Calculated properties

Q: What does DFT-r2SCAN give for MgSn4Se5 in R-3m (-1% biaxial strain in the (0001) plane) (remark: without LO-TO splitting)?
A: The highest phonon wavenumber at q = 0 (without LO–TO splitting) is 237 cm-1.

Q: What does DFT-r2SCAN give for BInSb2 in P-4m2 (uniaxially strained by -1% along [100]) (remark: without LO-TO splitting)?
A: The highest phonon wavenumber at q = 0 (without LO–TO splitting) is 505 cm-1.

Task: estimate the DFT-r2SCAN result for LaLiSTe in R-3m (remark: without LO-TO splitting).
Answer: highest phonon wavenumber at q = 0 (without LO–TO splitting) 312 cm-1

Task: estimate the HSEsol result for Al4AsSbBi2 in P2/m (at 2 GPa) (remark: without LO-TO splitting).
Answer: highest phonon wavenumber at q = 0 (without LO–TO splitting) 293 cm-1

Q: What does DFT (LDA) give for AsCdGaSe in R3m (remark: without LO-TO splitting)?
A: The highest phonon wavenumber at q = 0 (without LO–TO splitting) is 254 cm-1.

Task: estimate the EAM (force field) result for CoFe8 in I4/mmm (remark: without LO-TO splitting).
Answer: highest phonon wavenumber at q = 0 (without LO–TO splitting) 238 cm-1

Task: estimate the r2SCAN+D3(BJ) result for C2F6O3 in P-1 (external pressure of 3 GPa) (remark: without LO-TO splitting).
Answer: highest phonon wavenumber at q = 0 (without LO–TO splitting) 1293 cm-1

Q: What does DFT (LDA) give for cinnabar CdTe in P3121 (remark: without LO-TO splitting)?
A: The highest phonon wavenumber at q = 0 (without LO–TO splitting) is 177 cm-1.
Experiment gives CdTe (F-43m) a highest zone-centre phonon of 141 cm⁻¹ (Raman scattering).

Task: estimate the DFT-PBEsol result for scheelite O4ScV (+2% equibiaxial strain in (110)) (remark: without LO-TO splitting).
Answer: highest phonon wavenumber at q = 0 (without LO–TO splitting) 841 cm-1
In the lab, unstrained O4ScV (I41/a) shows a highest zone-centre phonon of 826.1 cm⁻¹ (powder, Raman).

Task: estimate the DFT-PBEsol result for ordered GeS0.2Se0.4Te0.4 in I4mm (remark: without LO-TO splitting).
Answer: highest phonon wavenumber at q = 0 (without LO–TO splitting) 249 cm-1

Q: What does DFT-HSE06 give for CdCl6CsTl in P312 (remark: without LO-TO splitting)?
A: The highest phonon wavenumber at q = 0 (without LO–TO splitting) is 252 cm-1.

Task: estimate the optPBE-vdW result for Ga2LaNi2 in I4/mmm (remark: without LO-TO splitting).
Answer: highest phonon wavenumber at q = 0 (without LO–TO splitting) 232 cm-1

Q: What does rVV10 give for ordered InSe0.25S0.75 in Cm (+1% equibiaxial strain in (100)) (remark: without LO-TO splitting)?
A: The highest phonon wavenumber at q = 0 (without LO–TO splitting) is 278 cm-1.

Q: What does DFT-PBEsol give for Al3CaFe2 in P4/mmm (shear strain of +3.38% between the [110] and [001] directions) (remark: doubtful: it relaxed to a cell whose proportions differ from the given one's by over 8%; without LO-TO splitting)?
A: The highest phonon wavenumber at q = 0 (without LO–TO splitting) is 345 cm-1.

Task: estimate the DFT-r2SCAN result for L12 Pd3Ti in Pm-3m (-2% equibiaxial strain in (001)) (remark: without LO-TO splitting).
Answer: highest phonon wavenumber at q = 0 (without LO–TO splitting) 230 cm-1

Task: estimate the MACE-MPA-0+D3(BJ) (machine-learned potential) result for GaInO3 in Cmc21 (uniaxially strained by +1.5% along [100]) (remark: without LO-TO splitting).
Answer: highest phonon wavenumber at q = 0 (without LO–TO splitting) 662 cm-1